crystal	space group	expt.	theory	result
Mg2Ni4GaSn	P4/mmm, No. 123	-	r2SCAN	net spin moment 0.0 μB per atom
CaSn3	Pm-3m, No. 221	volume 26.49 Å³/atom (diffraction)	r2SCAN	mean atomic volume 27 Å3/atom